GaAl3O6 in R3, +4.5% [1-100]/[11-20] shear strain; DFT (PBE); calculated energy gap 4.5 eV; vs expt.: GaAl3O6 (alloy, R-3c): band gap 7.88 eV (film, XPS energy-loss onset)
In4AlGaSe3S3 in Cm; HSE06@PBE; calculated energy gap 2.0 eV
CsO3Cl in R3m, -0.75% biaxial strain in the (11-20) plane; PBE0@PBE; calculated energy gap 7.8 eV
monoclinic indium monoselenide in C2/m; GW (G0W0 from PBE); calculated energy gap 1.6 eV; vs expt.: InSe (phase not stated): band gap 1.3 eV (300 K)
RuIrGeSi in P4mm, +1% biaxial strain in the (001) plane, other dimensions held; r2SCAN meta-GGA; calculated energy gap 0.0 eV
AlInSb2 in P-4m2, uniaxial strain ε = +1.5% along [001]; SCAN; calculated energy gap 0.8 eV
CdZnS2 in P-4m2, biaxial ε_∥ = +2.25%, (001) plane; HSE06@PBE; calculated energy gap 2.5 eV
FeNi5 in P-3m1; vdW-DF-C09; calculated energy gap 0.0 eV
SrAl2ZrO6 in P4/mmm, under 2 GPa; r2SCAN+D3(BJ); calculated energy gap 2.2 eV
Fe9CoPd2 in P4/mmm, biaxial ε_∥ = +0.75%, (001) plane; DFT (PBEsol); calculated energy gap 0.0 eV
Sc4Ga3PN8 in Pm; DFT (PBE); calculated energy gap 0.0 eV
Al3PAs2 in Imm2; B3LYP; calculated energy gap 3.0 eV
lithium calcium silicate (Li2CaSiO4) in P3121; PBE0@PBE; calculated energy gap 7.4 eV
MnZnCl2Br2 in C2/m; r2SCAN0; calculated energy gap 5.0 eV
hafnium orthosilicate (HfSiO4) in Cmmm; WC; calculated energy gap 1.7 eV; vs expt.: HfSiO4 (amorphous): band gap 6.0 eV
BiGaO3 in P63/mmc, at 3 GPa; DFT (PBEsol); calculated energy gap 1.3 eV
Ga4Te2SeS, freestanding sheet; DFT-LDA; calculated energy gap 1.5 eV
Cd3SeTe2 in Imm2, under 8 GPa; DFT (PBEsol); calculated energy gap 0.8 eV
HgAl2S4 in I-4, under 2 GPa; PBE0; calculated energy gap 4.1 eV
InGaAl2Se6 in Cm; HSE06 hybrid DFT; calculated energy gap 1.3 eV
Sn3S2Se in Immm; r2SCAN meta-GGA; calculated energy gap 0.0 eV
Hf3ZrSe8 in C2/m, biaxial ε_∥ = -2%, (100) plane; DFT (PBE); calculated energy gap 0.2 eV
rock salt yttrium monoselenide; AM05; calculated energy gap 0.0 eV; vs expt.: band gap 0 eV (a metal, no gap)
Y2Sc3N5 in R-3m, (0001) biaxial strain, ε_∥ = +1%, ε_⊥ = 0; DFT-LDA; calculated energy gap 0.0 eV
WMo in Cmme, under 6 GPa; DFT (PBE); calculated energy gap 0.0 eV
PtNiSi in F-43m; PW91; calculated energy gap 0.0 eV; vs expt.: PtNiSi (P-62m): band gap 0 eV (metallic, no gap)
HfFe5Sn2Ge2 in Cm, biaxial ε_∥ = +2%, (100) plane; DFT (PBE); calculated energy gap 0.0 eV
B4N3Sb in Pmm2; r2SCAN meta-GGA; calculated energy gap 0.0 eV
Ir4Pd4GeSi7 in Pm; r2SCAN meta-GGA; calculated energy gap 0.0 eV
NbCu in R-3m; LAK; calculated energy gap 0.0 eV
NbCd3 in Pm-3m; r2SCAN meta-GGA; calculated energy gap 0.0 eV
HfSnO4 in Cmmm, uniaxial strain ε = +1% along [100]; DFT (PBE); calculated energy gap 2.1 eV